DFT results

Experiment gives unstrained TiTe2 (P-3m1) a volume of 26.76 Å³/atom (diffraction). We ran r2SCAN+D3(BJ) on TiTe2 [P63mc] (+4.5% biaxial strain in the (0001) plane) and found that its volume is 29 Å³/atom.
When GaAl2N2As [Cm] is calculated with r2SCAN, the formation energy is -0.8 eV/atom.
We ran PBEsol on HfCd2O4 [#12] ((001)-plane biaxial strain: +2.25%) (remark: without LO-TO splitting) and found that its highest zone-center phonon frequency is 662 cm-1.
When OsBaAsO6 [#149] is calculated with PBEsol+U (remark: not the ground state), the net magnetic moment is 0.3 μB/atom.
When ZnBeGe2N4 [#82] is calculated with PBEsol on HSE06 bands with spin–orbit coupling, the electron mobility at 300 K (mean over directions) is 1104 cm²/(V s), the electron mobility at 300 K (in the basal plane) is 1114 cm²/(V s), the electron mobility at 300 K (along c) is 1083 cm²/(V s), the hole mobility at 300 K (mean over directions) is 99.89 cm²/(V s), the hole mobility at 300 K (in the basal plane) is 104.2 cm²/(V s) and the hole mobility at 300 K (along c) is 91.32 cm²/(V s).
We ran PBEsol on InZr4B2Se [#187] and found that its density of states within about 0.2 eV of the Fermi level is 0.501 states/eV per atom, its shear modulus (Hill average) is 73.89 GPa, its Young's modulus (Hill average) is 183.5 GPa, its elastic constant C11 is 219.2 GPa, its elastic constant C12 is 74.15 GPa and its elastic constant C13 is 66.55 GPa.
As measured, unstrained ZnCu2SiTe4 (tetragonal, I-42m) has a band gap of 1.47 eV. When stannite-type ZnCu2SiTe4 (+0.75% uniaxial strain parallel to [110]) is calculated with HSE06, the calculated smallest direct gap is 1.125 eV, the energy relative to the unstrained cell is 0.280 meV/atom and the uniaxial stress, positive in tension is 0.410 GPa.
When Sc2GeO [P63/mmc] is calculated with HSE06 (remark: without LO-TO splitting), the highest zone-center phonon frequency is 411 cm-1.
We ran SevenNet-0 (machine-learned potential) on HfZr2Pd [P4/mmm] and found that its formation energy is -0.3 eV/atom.
We ran PBEsol on InNaTe2 [#5] and found that its mean electron effective mass is 0.10 m_e.
We ran PET-OMat-S+D3(BJ) (machine-learned potential) on RhLiNa2Cl6 [#146] (remark: without LO-TO splitting) and found that its highest zone-center phonon frequency is 321 cm-1.
When ScYRb2S4 [#10] is calculated with PBEsol, the static dielectric constant is 14.
We ran PET-OMat-S (machine-learned potential) on Mn2FeZn [F-43m] and found that its shear modulus (Hill average) is 49.81 GPa, its Young's modulus (Hill average) is 128.9 GPa, its elastic constant C11 is 119.0 GPa, its elastic constant C12 is 97.11 GPa, its elastic constant C44 is 118.7 GPa and its Poisson's ratio (Hill average) is 0.294.
We ran HSE06 on Nb4CuGa [I422] and found that its formation energy is -0.1 eV/atom.
We ran LDA on Mo2ZrSiC4 [#156] ((10-10)-plane biaxial strain: -0.5%) and found that its density of states within about 0.2 eV of the Fermi level is 0.346 states/eV per atom.
When Sb3O4I [#123] is calculated with HSE06, the mean electron effective mass is 0.22 m_e.
In the lab, FeB (Pnma) shows an ordered moment of 1.1 μB (for Fe, 4 K, magnetisation). When B27 FeB is calculated with OFR2, the density of states within about 0.2 eV of the Fermi level is 0.817 states/eV per atom, the spin polarisation near the Fermi level is -40.87 % and the largest spin moment on one atom is 1.509 μB.
When La3Sb2Se [#164] is calculated with SCAN, the volume is 33 Å³/atom.
When CuAcOTe [#129] ((001)-plane biaxial strain: +1%) is calculated with MACE-MPA-0 (machine-learned potential), the energy relative to the unstrained cell is 1.661 meV/atom and the mean in-plane stress, positive in tension is 1.210 GPa.
We ran LDA on Hf8Rh2AgAu [I4/mmm] (-1% biaxial strain in the (110) plane) and found that its density of states within about 0.4 eV of the Fermi level is 0.626 states/eV per atom.
When ordered Ge0.625Si0.375 [#115] is calculated with PBEsol, the volume is 22 Å³/atom.
Measurements on SiO2 (P42/mnm) find an optical gap of 8.75 eV (single crystal, 290 K, optical absorption threshold). We ran HSEsol on low cristobalite (SiO2) and found that its calculated smallest direct gap is 7.384 eV.
We ran r2SCAN+rVV10 on MnS2 [#164] and found that its net magnetic moment is 1.0 μB/atom.
When rocksalt ZrC [#225] (+1% uniaxial strain parallel to [111]) is calculated with HSEsol, the density of states within about 0.2 eV of the Fermi level is 0.106 states/eV per atom, the energy relative to the unstrained cell is 1.750 meV/atom and the uniaxial stress, positive in tension is 4.357 GPa.
When Rh5Nb [#65] ((001)-plane biaxial strain: -2.4%) is calculated with r2SCAN, the density of states within about 0.2 eV of the Fermi level is 0.745 states/eV per atom, the energy relative to the unstrained cell is 24.25 meV/atom and the mean in-plane stress, positive in tension is -11.80 GPa.
We ran r2SCAN+D3(BJ) on AuSr2O2Br [#166] and found that its volume is 23 Å³/atom.
As measured, AlGdO3 (Pnma) has an optical gap of 7.08 eV (host exciton energy). When AlGdO3 [#167] is calculated with HSE06, the calculated band gap is 6.5 eV.
We ran PBEsol on Fe5Pb [P-3m1] and found that its volume is 13 Å³/atom.
When LuSeCl [F-43m] is calculated with HSE06, the formation energy is -2.0 eV/atom.
When InLi3 [#225] (under an applied pressure of 3 GPa) is calculated with AM05, the density of states within about 0.2 eV of the Fermi level is 0.372 states/eV per atom and the mean Fermi velocity is 8.868 10⁵ m/s.
When HgSr2O2Cl2 [#12] ((001)-plane biaxial strain: +0.5%) is calculated with PBEsol, the static dielectric constant is 14.
We ran rev-vdW-DF2 on AlRuNb6C4 [#187] and found that its density of states within about 0.4 eV of the Fermi level is 0.464 states/eV per atom.